When MnSiO3 (R3c) (at 2.5 GPa) is calculated with GGA-PBEsol, the cell length a is 4.941 Å, the unit cell dimension c is 12.17 Å, the density ρ is 5.075 g/cm3, the average nearest-neighbor distance is 1.850 Å and the average nearest-neighbor distance at the 6-coordinate Si site is 1.799 Å. As measured, MnSiO3 (rhodonite, P-1) at ambient pressure has a density of 3.6 g/cm³ (specific gravity, natural gem mineral).
We ran GGA-PBE on ordered CoSi0.5Ge0.5 (Pmc2_1) (+0.8% uniaxial strain along [100]) and found that its cell length a is 3.069 Å, its b lattice parameter is 6.068 Å, its unit cell dimension c is 5.358 Å, its density ρ is 7.274 g/cm3, its average nearest-neighbor distance is 2.311 Å and its shortest Ge–X distance (X in the first shell) is 2.334 Å.
We ran GGA-PBEsol on Te2P2O9 (Cc) (+1.5% uniaxial strain along [100]) and found that its cell length a is 5.458 Å, its b lattice parameter is 13.57 Å, its unit cell dimension c is 9.602 Å, its density ρ is 4.424 g/cm3, its average nearest-neighbor distance is 1.640 Å and its shortest O–X distance (X in the first shell) is 1.552 Å. Experiment gives Te2P2O9 (Cc) a = 5.382, b = 13.699, c = 9.587 Å (single crystal, 298 K, single-crystal X-ray diffraction, on the paper's own axes).
We ran LDA on MgHfO3 (P4mm) and found that its cell length a is 3.930 Å, its unit cell dimension c is 4.244 Å, its density ρ is 6.355 g/cm3 and its average nearest-neighbor distance is 1.998 Å.
When Cu5AgNiPt (Pmm2) (+1.5% uniaxial strain along [001]) is calculated with GGA-PBEsol, the cell length a is 3.565 Å, the b lattice parameter is 3.717 Å, the unit cell dimension c is 7.488 Å, the density ρ is 11.37 g/cm3, the average nearest-neighbor distance is 2.521 Å and the shortest Ag–X distance (X in the first shell) is 2.575 Å.
We ran GGA-PBEsol on TiNaNBr (R3m) (-1% biaxial strain in the (11-20) plane) and found that its cell length a is 3.284 Å, its unit cell dimension c is 19.84 Å, its density ρ is 4.397 g/cm3, its average nearest-neighbor distance is 2.335 Å, its shortest Na–X distance (X in the first shell) is 2.539 Å and its distance from sodium to the furthest atom in its first coordination sphere is 2.558 Å.
When CuZr (Cm) is calculated with GGA-PBEsol, the cell length a is 6.426 Å, the b lattice parameter is 8.158 Å, the unit cell dimension c is 5.321 Å, the density ρ is 7.618 g/cm3, the average nearest-neighbor distance is 2.611 Å and the conventional unit-cell parameter β is 104.7 °. Experiment gives CuZr (amorphous) a density of 7.3 g/cm³ (metallic glass).
We ran GGA-PBEsol on TiNbO4 (P4/mmm) (+0.8% uniaxial strain along [001]) and found that its cell length a is 3.440 Å, its unit cell dimension c is 4.909 Å, its density ρ is 5.853 g/cm3, its average nearest-neighbor distance is 2.112 Å, its shortest Nb–X distance (X in the first shell) is 2.115 Å and its distance from niobium to the furthest atom in its first coordination sphere is 2.115 Å.
When Fe12Ti2P7 (P-6) is calculated with GGA-PBE, the cell length a is 8.786 Å and the unit cell dimension c is 3.542 Å.
We ran r²SCAN on MoNbCN (P3m1) (+1.5% uniaxial strain along [0001]) and found that its cell length a is 2.946 Å, its unit cell dimension c is 5.620 Å, its density ρ is 8.446 g/cm3, its average nearest-neighbor distance is 2.180 Å, its shortest C–X distance (X in the first shell) is 2.154 Å and its distance from carbon to the furthest atom in its first coordination sphere is 2.232 Å.
When ordered W0.25Mo0.75Se2 (Pmm2) is calculated with rev-vdW-DF2, the cell length a is 3.302 Å, the b lattice parameter is 13.08 Å, the unit cell dimension c is 5.721 Å, the density ρ is 7.416 g/cm3, the average nearest-neighbor distance is 2.538 Å and the shortest Mo–X distance (X in the first shell) is 2.537 Å.
We ran GGA-PBE on Pd3Li2TeO8 (R-3m) and found that its cell length a is 6.100 Å, its unit cell dimension c is 16.16 Å, its density ρ is 5.630 g/cm3 and its average nearest-neighbor distance is 1.986 Å.
We ran PBE+U on Cr8ZnMn3O16 (C222) and found that its cell length a is 8.525 Å, its b lattice parameter is 8.579 Å and its unit cell dimension c is 8.585 Å.
We ran GGA-PBE on α-AlF3 (R-3c) (remark: doubtful) and found that its cell length a is 5.085 Å. Measurements on AlF3 (R-3c) find a = 4.92, c = 12.48 Å (D0_14).
When RuCoNiSi6 (Imm2) is calculated with GGA-PBE, the cell length a is 3.823 Å, the b lattice parameter is 5.575 Å, the unit cell dimension c is 11.59 Å, the density ρ is 5.205 g/cm3 and the average nearest-neighbor distance is 2.339 Å.
We ran GGA-PBEsol on CuAgS (P4/nmm) (at 4 GPa) and found that its cell length a is 3.858 Å, its unit cell dimension c is 5.980 Å, its density ρ is 7.593 g/cm3, its average nearest-neighbor distance is 2.448 Å, its shortest Ag–X distance (X in the first shell) is 2.526 Å and its volumetric strain is -3.540 %. Measurements on CuAgS (stromeyerite, Cmcm) at ambient pressure find a density of 6.33 g/cm³ (calculated from X-ray cell).
When Zr3CN2 (Immm) is calculated with r²SCAN, the cell length a is 3.275 Å, the b lattice parameter is 4.622 Å, the unit cell dimension c is 9.842 Å, the density ρ is 6.994 g/cm3, the average nearest-neighbor distance is 2.305 Å and the shortest N–X distance (X in the first shell) is 2.310 Å.
When CoFe2Mn2 (Cm) (+3.6% biaxial strain in the (001) plane) is calculated with GGA-PBEsol (remark: doubtful), the cell length a is 8.358 Å, the b lattice parameter is 2.502 Å, the unit cell dimension c is 5.978 Å, the density ρ is 8.753 g/cm3, the average nearest-neighbor distance is 2.417 Å and the shortest Fe–X distance (X in the first shell) is 2.418 Å.
When Sn8CdNi (C222) is calculated with GGA-PBEsol, the cell length a is 6.545 Å, the b lattice parameter is 11.37 Å, the unit cell dimension c is 6.558 Å, the density ρ is 7.627 g/cm3 and the average nearest-neighbor distance is 2.719 Å.
When ReEu2B2 (Pnma) is calculated with PBE+U, the cell length a is 7.055 Å, the b lattice parameter is 5.552 Å and the unit cell dimension c is 11.06 Å.
When TaPb2ScO6 (Pmm2) is calculated with GGA-PBEsol, the cell length a is 4.012 Å, the b lattice parameter is 8.116 Å, the unit cell dimension c is 4.168 Å, the density ρ is 9.009 g/cm3 and the average nearest-neighbor distance is 2.049 Å.
When ordered Ta0.5Nb0.5C (P-6m2) (-2.4% biaxial strain in the (11-20) plane) is calculated with GGA-PBE, the cell length a is 3.013 Å, the unit cell dimension c is 5.614 Å, the density ρ is 10.99 g/cm3, the average nearest-neighbor distance is 2.235 Å, the shortest C–X distance (X in the first shell) is 2.234 Å and the distance from carbon to the furthest atom in its first coordination sphere is 2.258 Å.
We ran GGA-PBEsol on CrZrN2 (P4/mmm) (+0.75% biaxial strain in the (001) plane) and found that its cell length a is 3.130 Å, its unit cell dimension c is 4.338 Å, its density ρ is 6.693 g/cm3, its average nearest-neighbor distance is 2.169 Å, its shortest N–X distance (X in the first shell) is 2.169 Å and its distance from nitrogen to the furthest atom in its first coordination sphere is 2.213 Å.
We ran GGA-PBE on ZrTiO4 (I-4m2) (-1.5% uniaxial strain along [001]) and found that its cell length a is 3.938 Å, its unit cell dimension c is 10.11 Å, its density ρ is 4.302 g/cm3, its average nearest-neighbor distance is 1.995 Å, its shortest Ti–X distance (X in the first shell) is 1.974 Å and its distance from titanium to the furthest atom in its first coordination sphere is 2.001 Å. Experimentally, unstrained ZrTiO4 (orthorhombic, Pbcn) has a density of 5.15 g/cm³ (theoretical density from unit cell).
We ran GGA-PBE on Pb5Al2GaNi2 (Imm2) and found that its cell length a is 3.465 Å, its b lattice parameter is 21.90 Å and its unit cell dimension c is 6.450 Å.
We ran GGA-PBE on Fe4MnNb (P-6m2) (+1% biaxial strain in the (0001) plane) and found that its cell length a is 4.803 Å, its unit cell dimension c is 7.747 Å, its density ρ is 7.967 g/cm3, its average nearest-neighbor distance is 2.500 Å, its shortest Mn–X distance (X in the first shell) is 2.786 Å and its distance from manganese to the furthest atom in its first coordination sphere is 2.925 Å.
When Al3B5N8 (Cm) is calculated with LDA, the cell length a is 14.96 Å, the b lattice parameter is 2.652 Å, the unit cell dimension c is 8.955 Å, the density ρ is 2.320 g/cm3, the average nearest-neighbor distance is 1.495 Å and the conventional unit-cell parameter β is 95.45 °.
When Sn2Cu3Ag3 (Pm) (+2.4% biaxial strain in the (001) plane) is calculated with r²SCAN, the cell length a is 4.976 Å, the b lattice parameter is 4.544 Å, the unit cell dimension c is 5.912 Å, the density ρ is 9.340 g/cm3, the average nearest-neighbor distance is 2.712 Å and the shortest Cu–X distance (X in the first shell) is 2.630 Å.
When GaSb (R-3m) (at 2 GPa) is calculated with r²SCAN, the cell length a is 3.295 Å, the unit cell dimension c is 14.62 Å, the density ρ is 6.941 g/cm3, the average nearest-neighbor distance is 3.091 Å and the average nearest-neighbor distance at the 12-coordinate Ga site is 3.193 Å. Experimentally, GaSb (zincblende, F-43m) at ambient pressure has a density of 5.614 g/cm³.
When Cu3Mn (Cmmm) (-1.5% uniaxial strain along [010]) is calculated with GGA-PBEsol (remark: not the ground state), the cell length a is 5.201 Å, the b lattice parameter is 7.044 Å, the unit cell dimension c is 2.600 Å, the density ρ is 8.562 g/cm3, the average nearest-neighbor distance is 2.546 Å and the shortest Cu–X distance (X in the first shell) is 2.546 Å.
We ran r²SCAN on AgNaGeS3 (P2_1) and found that its cell length a is 7.174 Å, its b lattice parameter is 6.245 Å, its unit cell dimension c is 7.223 Å, its density ρ is 3.505 g/cm3, its average nearest-neighbor distance is 2.337 Å and its conventional unit-cell parameter β is 118.7 °.
When Co2GdSi2 (I4/mmm) (-1.2% uniaxial strain along [001]) is calculated with GGA-PBE, the cell length a is 3.909 Å, the unit cell dimension c is 9.692 Å, the density ρ is 7.431 g/cm3, the average nearest-neighbor distance is 2.429 Å, the shortest Gd–X distance (X in the first shell) is 3.035 Å and the distance from gadolinium to the furthest atom in its first coordination sphere is 3.113 Å. In the lab, unstrained Co2GdSi2 (tetragonal ThCr2Si2 type, I4/mmm) shows a = 3.911, c = 9.803 Å (powder X-ray diffraction).